Computed values

## Ag5VF8 in C2
PBE+U results
lattice parameter along the a axis: 10.12 Å
lattice parameter b: 7.406 Å
unit-cell edge length c: 6.961 Å
conventional-cell β: 117.6 deg

## AuAlTe2 in P-3m1
LDA results
formation energy: -0.1 eV atom⁻¹

## Ca2NCl in R-3m, -3% uniaxial strain along [0001]
r2SCAN results
mean clamped-ion dielectric constant: 4.371

## MgGeTi2O6 in R3
SevenNet-l3i5 (machine-learned potential) results
formation energy: -2.5 eV atom⁻¹

## ordered Ta0.5Nb0.5C in P3m1, on the lattice of TaNbN2
r²SCAN+SOC results
average DOS within approximately ±0.2 eV of the Fermi level: 0.621 states/eV per atom
avg. Fermi velocity v_F: 4.095 10⁵ m/s

## TiSiC2 in P3m1
PBE results
C13: 102.8 GPa
C33: 351.5 GPa
C44: 48.51 GPa
Poisson's ratio from the Hill-averaged bulk and shear moduli: 0.304
longitudinal sound speed in the polycrystalline material: 9.119 km/s
isotropic aggregate V_S: 4.842 km/s

## ordered AlP0.5As0.5 in R3m
r2SCAN results
average electron effective mass: 0.32 m_0

## VNbO4 in I-4m2
SCAN results
average DOS within approximately ±0.2 eV of the Fermi level: 0.185 states/eV per atom
spin polarization near E_F: 77.74 %
maximum local spin moment: 1.777 Bohr magnetons

## CaTi2S4 in Imma
PET-OMat-S (machine-learned potential) results
formation energy: -1.4 eV atom⁻¹

## ordered Sc0.6Ga0.4N in I4/mmm, +1% biaxial strain in the (100) plane
PBEsol results
strain energy per atom: 3.002 meV per atom
average in-plane normal stress (+ tensile, − compressive): 4.709 GPa

## CoNi3Si8 in Pmmm, -2% biaxial strain in the (001) plane
PET-MAD-S 1.6 (machine-learned potential) results
minimum optical phonon frequency ω_min at the Γ point (imaginary modes negative): 148.1 1/cm

## Ti3CN2 in C2/m, -3% biaxial strain in the (001) plane
LDA (VWN) results
average DOS within approximately ±0.4 eV of the Fermi level: 0.331 states/eV per atom

## YNbCS in R3m
PET-OMat-S (machine-learned potential) results
C44: 92.16 GPa
Poisson's ratio from the Hill-averaged bulk and shear moduli: 0.257
longitudinal sound speed in the polycrystalline material: 6.480 km/s
isotropic aggregate V_S: 3.704 km/s
Debye temperature derived from elastic moduli: 486.8 K

## chalcopyrite silver gallium selenide, +3% biaxial strain in the (001) plane
PBEsol results
strain energy per atom: 6.992 meV per atom
average in-plane normal stress (+ tensile, − compressive): 1.526 GPa

## ordered W0.25Mo0.75S1.5Se0.5 in Pm
r²SCAN+D3(BJ) results
m_h* (harmonic average over directions): 0.757 m_0

## ordered NaTa0.5Nb0.5O3 in P4/mmm
PBEsol results
remark: doubtful
m_h* (harmonic average over directions): 1.634 m_0

## CaSO4 in F-43m, at 1 GPa
PBEsol+D3 results
atomic volume: 25 Å^3/atom
experiment: CaSO4 (Cmcm) at ambient pressure: volume = 12.73 Å³/atom (diffraction)

## SrAl2Si2 in P-3m1, +1% uniaxial strain along [0001]
PBE results
atomic volume: 23 Å^3/atom

## zirconia in P3_121
rigid-ion Morse (force field) results
atomic volume: 28 Å^3/atom
experiment: ZrO2 (P21/c): volume = 11.73 Å³/atom (298 K, diffraction)

## SnPtS4 in P2/m, +0.5% biaxial strain in the (100) plane
PBE+D3(BJ) results
lattice parameter along the a axis: 5.258 Å
lattice parameter b: 3.650 Å
unit-cell edge length c: 6.288 Å
calculated density: 6.082 g cm⁻³
avg. NN distance r_NN: 2.433 Å
minimum distance from Pt to its nearest neighbors: 2.408 Å

## MnHgSSe in P3m1, at 0.5 GPa
PBEsol results
atomic volume: 25 Å^3/atom

## Fe2PdNi in Pmm2
EAM (force field) results
minimum optical phonon frequency ω_min at the Γ point (imaginary modes negative): 96.42 1/cm

## strontium carbide-I, +1% uniaxial strain along [001]
r2SCAN results
calculated E_g (direct): 2.825 eV

## HfSnI8 in P2
PET-MAD-S 1.6+D3(BJ) (machine-learned potential) results
atomic volume: 40 Å^3/atom